Computed values

## Zr3Mo3B2CN3 (Amm2)
r2SCAN meta-GGA results
formation energy: -1.11 eV/atom

## PdAgGa2 (#12)
PET-MAD, harmonic, on a structure that the potential relaxed and DFT didn't results
lowest optical phonon at Γ (negative if imaginary) by a learned potential: 14 cm⁻¹
highest phonon at Γ without the LO shift by a learned potential: 225 cm⁻¹
lowest phonon among the waves that double the cell (negative if imaginary) by a learned potential: 7 cm⁻¹
most imaginary phonon (negative, or 0 if there is none) by a learned potential: 0 cm⁻¹
top of the phonon spectrum by a learned potential: 232 cm⁻¹
mean phonon frequency by a learned potential: 121 cm⁻¹

## SiTeSe (#14)
r²SCAN+rVV10 results
density: 4.31 g/cm³
energy above competing phases: 1 meV/atom
cohesive energy: 3.63 eV/atom

## HoOBr (P4/nmm), orbitals: Br Ho O
r²SCAN+rVV10 results
remark: 4f levels left out
computed excess of a free layer's least direct gap over its band gap: 0.00 eV
depth of a free layer's highest filled level below the vacuum's: 7.55 eV
step in the vacuum level across a free layer: 0.00 eV
computed excess of a free layer's band gap over the crystal's: 0.40 eV
exfoliation energy: 17.9 meV/Å²

## CeMnCo4 (#216)
r2SCAN meta-GGA results
formation energy: -0.06 eV/atom

## Co3NiAlSi3 (#6)
r2SCAN meta-GGA results
remark: the magnetic order is undecided
largest atomic moment: 0.72 μB
magnetisation: 0.18 T
size of the spin polarisation at Fermi level: 30 %
lead of parallel spins over the best other order: 2 meV per magnetic atom

## La2MgTe4 (#227)
r²SCAN+rVV10 results
density: 5.00 g/cm³
cohesive energy: 4.43 eV/atom

## Nb3V2Te4 (#10)
r2SCAN meta-GGA results
largest atomic moment: 1.26 μB
magnetisation: 0.00 T
size of the spin polarisation at Fermi level: 0.00 %
lead of parallel spins over the best other order: -43 meV per magnetic atom

## Fe3GaO6 (#146)
r²SCAN+U results
volume: 10.1 Å³/atom

## Mn3ClF5 (#65)
r²SCAN+DMFT at 600 K, paramagnetic results
largest instantaneous local moment along one axis by DMFT: 4.94 μB
paramagnet's largest lasting local moment along one axis by DMFT: 4.93 μB
gap of the paramagnet by DMFT: 5.2 eV

## La3RuPb (#62)
r2SCAN meta-GGA results
density: 7.79 g/cm³
energy above competing phases: -20 meV/atom
cohesive energy: 4.78 eV/atom
states at Fermi level: 0.81 per eV per atom

## Nb3Al (P4/mmm), (102) surface
r2SCAN meta-GGA results
surface energy: 2.19 J/m2

## HfSn3 (C222)
r2SCAN meta-GGA results
formation energy: -0.14 eV/atom

## GeS2 (germanium disulfide) (#5)
HSE06 hybrid DFT results
volume: 48.8 Å³/atom
lab value: GeS2 (I-42d): volume = 22.88 Å³/atom (diffraction)

## La6Fe2Ga (Immm)
r2SCAN meta-GGA results
net magnetic moment: 0.01 μB/atom

## CaPd5C3 (#123)
r2SCAN meta-GGA results
net magnetic moment: 0.00 μB/atom